Simulation summary

We ran MACE-MPA-0 (machine-learned potential) on Ti4ZnC2P [No. 187] (remark: without LO-TO splitting) and found that its top zone-centre optical mode is 512 cm^-1.

We ran SevenNet-0 (machine-learned potential) on LuGaF6 [No. 148] (remark: without LO-TO splitting) and found that its top zone-centre optical mode is 615 cm^-1.

We ran PET-OMAD-S (machine-learned potential) on CaZn2As2 [No. 164] (remark: without LO-TO splitting) and found that its top zone-centre optical mode is 216 cm^-1.

We ran PBEsol on Hf2Sn [No. 140] (remark: without LO-TO splitting) and found that its top zone-centre optical mode is 256 cm^-1.

We ran MACE-MPA-0 (machine-learned potential) on Zr8Pt2AgAu [No. 139] (under biaxial strain of -2.4% in the (100) plane, other dimensions fixed) (remark: without LO-TO splitting) and found that its top zone-centre optical mode is 233 cm^-1.

Experiment gives CaCuO2 (infinite-layer, P4/mmm) a highest zone-centre phonon of 573 cm⁻¹ (film, 300 K, infrared reflectivity). We ran HSE06 on infinite-layer CaCuO2 (remark: without LO-TO splitting) and found that its top zone-centre optical mode is 596 cm^-1.

When Ca2IrSi [Amm2] is calculated with PET-OMAD-S (machine-learned potential) (remark: without LO-TO splitting), the top zone-centre optical mode is 403 cm^-1.

When Nb3Au [No. 223] (ε_biax = +1.5% in the (111) plane) is calculated with r²SCAN (remark: without LO-TO splitting), the top zone-centre optical mode is 216 cm^-1.

When LaAg2Al2 [No. 139] is calculated with PBEsol+SOC (remark: without LO-TO splitting), the top zone-centre optical mode is 343 cm^-1.

When Mg3SnS2Te2 [P3m1] (at 6 GPa) is calculated with PET-OMat-S (machine-learned potential) (remark: without LO-TO splitting), the top zone-centre optical mode is 389 cm^-1.

We ran HSE06 on Mg2Hg4Se5S [No. 8] (ε_biax = -0.75% in the (100) plane) (remark: without LO-TO splitting) and found that its top zone-centre optical mode is 339 cm^-1.

When CsCd4As3 [No. 123] is calculated with r²SCAN (remark: without LO-TO splitting), the top zone-centre optical mode is 184 cm^-1.

We ran PBEsol+SOC on ThOsH6 [R-3m] (at 4 GPa) (remark: without LO-TO splitting) and found that its top zone-centre optical mode is 2062 cm^-1.

When Sc2MnOs2Sn [No. 164] is calculated with PBEsol (remark: without LO-TO splitting), the top zone-centre optical mode is 269 cm^-1.

When pyrite-type GeN2 is calculated with HSE06 (remark: without LO-TO splitting), the top zone-centre optical mode is 1047 cm^-1.

When ordered Mg0.75Zn0.25O [No. 221] is calculated with PBEsol (remark: without LO-TO splitting), the top zone-centre optical mode is 517 cm^-1.

We ran PBEsol on Sr2PtZn [No. 38] (remark: without LO-TO splitting) and found that its top zone-centre optical mode is 180 cm^-1.

We ran BEEF-vdW on BaPb3Se4 [No. 65] (remark: without LO-TO splitting) and found that its top zone-centre optical mode is 145 cm^-1.

We ran r²SCAN on ordered Ba0.5Ca0.5Mg [No. 123] (remark: without LO-TO splitting) and found that its top zone-centre optical mode is 182 cm^-1.

We ran r²SCAN on aluminum telluride [No. 44] (remark: without LO-TO splitting) and found that its top zone-centre optical mode is 354 cm^-1.

We ran PBEsol on Ga4NAs2P [No. 156] (remark: without LO-TO splitting) and found that its top zone-centre optical mode is 580 cm^-1.

We ran r²SCAN on YTlSSe [P-6m2] (-3.6% uniaxial strain along [0001], other dimensions held) (remark: without LO-TO splitting) and found that its top zone-centre optical mode is 289 cm^-1.

We ran PET-OMat-S (machine-learned potential) on TaNb5N3 [No. 8] (remark: without LO-TO splitting) and found that its top zone-centre optical mode is 578 cm^-1.

When MgHg3ZnTe5 [R3m] is calculated with PET-OMAD-S (machine-learned potential) (remark: without LO-TO splitting), the top zone-centre optical mode is 259 cm^-1.

When Al4BAs3Sb2 [No. 160] is calculated with PET-OMat-S (machine-learned potential) (remark: without LO-TO splitting), the top zone-centre optical mode is 593 cm^-1.

We ran r²SCAN on ordered Cs0.5K0.5LiO [No. 8] (remark: without LO-TO splitting) and found that its top zone-centre optical mode is 672 cm^-1.

We ran PET-OMAD-S (machine-learned potential) on Sc2TiN [No. 71] (remark: without LO-TO splitting) and found that its top zone-centre optical mode is 580 cm^-1.

When unstrained NiS2 (Pa-3) is measured, the highest zone-centre phonon is 490 cm⁻¹ (Raman). We ran LDA on nickel disulfide [No. 58] (same cell size and shape as NiSe2) (remark: without LO-TO splitting) and found that its top zone-centre optical mode is 333 cm^-1.

We ran PBEsol on OsPdP [No. 216] (same cell size and shape as OsPdAs) (remark: without LO-TO splitting) and found that its top zone-centre optical mode is 268 cm^-1.

When InAl3P3Sb [Amm2] is calculated with PBEsol (remark: without LO-TO splitting), the top zone-centre optical mode is 396 cm^-1.

When GdCuMnGe2 [No. 119] (ε_biax = -2.4% in the (100) plane) is calculated with PBEsol (remark: without LO-TO splitting), the top zone-centre optical mode is 285 cm^-1.

We ran PBEsol on ordered Ba1.5Sr0.5Ag2Se3 [No. 8] (ε_biax = -1% in the (100) plane) (remark: without LO-TO splitting) and found that its top zone-centre optical mode is 178 cm^-1.